First-principles data

Within PET-OMat-S (machine-learned potential), monoclinic Ni₃Zn₂PtCu₉ (Cm, monoclinic) is found to have a volume of 12 Å³ per atom.
rhombohedral Rb₃SbF₆ (R3, rhombohedral) (-2% biaxial strain in the (0001) plane) was studied in r2SCAN, where its volume equals 20 Å³ per atom.
tetragonal In₄SnSb₂Se (I4̄2m, tetragonal) was studied in PBEsol, where its volume equals 34 Å³ per atom.
Within MACE-MPA-0 (machine-learned potential), Cd5OS4 (I-4m2) is found to have a volume of 24 Å³ per atom.
NiPtF6 (R-3) was studied in MACE-MPA-0 (machine-learned potential), where its volume equals 13 Å³ per atom. Measurements on it find a volume of 12.00 Å³/atom (diffraction).
Within HSE06, monoclinic Pb₃SnS₄ (C2/c, monoclinic) is found to have a volume of 26 Å³ per atom.
orthorhombic MnFe₅Pd₂ (Pmmm, orthorhombic) (-2% biaxial strain in the (001) plane) was studied in PBEsol, where its volume equals 13 Å³ per atom.
Within SevenNet-0 (machine-learned potential), tetragonal V₂NbGa₂ (P4/mbm, tetragonal) (-1.6% uniaxial strain along [110]) (remark: doubtful: it relaxed to a cell whose proportions differ from the given one's by over 8%) is found to have a volume of 15 Å³ per atom.
cubic CaIn (Pm3̄m, cubic) was studied in SevenNet-0 (machine-learned potential), where its volume equals 29 Å³ per atom.
Within PBEsol, tetragonal Ag₄Cd₅Al (P4/mmm, tetragonal) is found to have a volume of 18 Å³ per atom.
cubic Ag₃TlZrS₄ (P4̄3m, cubic) (-1% biaxial strain in the (001) plane) was studied in PBEsol, where its volume equals 26 Å³ per atom.
tetragonal Mn₇PdN₂ (P4/mmm, tetragonal) was studied in PBEsol (remark: not the ground state; doubtful), where its volume equals 11 Å³ per atom.
MnTe (I4/m) was studied in SevenNet-l3i5 (machine-learned potential), where its volume equals 28 Å³ per atom. In experiments on MnTe (P63/mmc), the volume is 25.08 Å³/atom (diffraction).
tetragonal Mg₂Cu (P4/mmm, tetragonal) was studied in WC, where its volume equals 20 Å³ per atom. Experimentally, Mg2Cu (Fddd) has a volume of 18.22 Å³/atom (diffraction).
Within r2SCAN, trigonal CdZn₇O₈ (P3m1, trigonal) (-2% biaxial strain in the (11-20) plane) is found to have a volume of 12 Å³ per atom.
Within PBEsol, monoclinic Pb₃ZrHf₂O₉ (Cm, monoclinic) is found to have a volume of 14 Å³ per atom.